Computed values

Rb₂SiAs₂ (space group Ibam) by r²SCAN+rVV10 → energy of formation -0.58 eV per atom
ZrAuGa (space group P6̄m2) by r²SCAN → energy of formation -0.68 eV per atom
Y2Al3 (space group Fdd2) by r²SCAN → energy of formation -0.50 eV per atom
K₃SbTe₃ (space group P2₁3) by r²SCAN → energy of formation -0.95 eV per atom
BaZnV₂O₇ (space group P2₁/c) by r²SCAN+U → energy of formation -2.55 eV per atom
Sr₂NiSi (space group R3m) by r²SCAN → energy of formation -0.38 eV per atom
sinnerite (Cu₆As₄S₉) by r²SCAN+rVV10 → energy of formation -0.27 eV per atom [observed: formation enthalpy -434 kJ/mol, or -0.237 eV per atom (at 298 K, by electromotive force measurements)]
LiSmMo₂O₈ (space group P2/c) by HSE06 → energy of formation -2.40 eV per atom
NiTeO₄ (space group P2₁/c) by r²SCAN+U → energy of formation -1.22 eV per atom
Na₂CuGaO₄ (space group P2/m) by r²SCAN+U → energy of formation -1.57 eV per atom
perovskite TlMnF₃ by r²SCAN → energy of formation -2.54 eV per atom
Y3NiSn3 (space group C2/m) by r²SCAN+rVV10 → energy of formation -0.81 eV per atom